First-principles data

[PBE+D4] InGaSSe, sheet: mean 2D Young's modulus = 61.38 N/m
[PBE] K₂NaMnF₆ (I4/mmm, no. 139), +2.4% biaxial (001) strain at constant perpendicular cell length: magnetic moment = 0.40 μB/atom
[PBE] stannic oxide (SnO₂) (I4/m, no. 87), [001] axis strained uniaxially by -1.6%: average volume per atom = 15.7 Å³ per atom; vs experiment: unstrained SnO2 (P42/mnm): volume = 11.92 Å³/atom (diffraction)
[PBE] BaTi₂Sb₂S (P4/mmm, no. 123): density of states within about 0.2 eV of the Fermi energy = 0.780 states/eV per atom, spin polarization P close to the Fermi level = 35.84 %, largest single-site spin moment (m_max) = 0.829 μB
[r²SCAN] ZrTa₃Nb₄N₈ (P3m1, no. 156): density of states within about 0.4 eV of the Fermi energy = 0.219 states/eV per atom
[PBEsol] CaRuO3 (Cmcm): ρ_calc = 5.764 g/cm^3, average distance from each atom to its closest neighbor = 2.044 Å, lattice parameter along the a axis = 3.141 Å, lattice parameter b = 9.596 Å, c-axis length = 7.232 Å, average Ru-site bond length (6 nearest neighbors) = 1.987 Å; vs experiment: a = 3.115, b = 9.827, c = 7.296 Å (powder XRD, on the paper's own axes)
[LDA] ordered In₀.₇₅Ga₀.₂₅As (Cm, no. 8) (remark: doubtful: it includes the strain energy of another functional's geometry): E_form = -0.23 eV/atom
[r²SCAN] wurtzite GaP (P63mc): average volume per atom = 20.6 Å³ per atom; vs experiment: GaP (F-43m): volume = 20.24 Å³/atom (diffraction)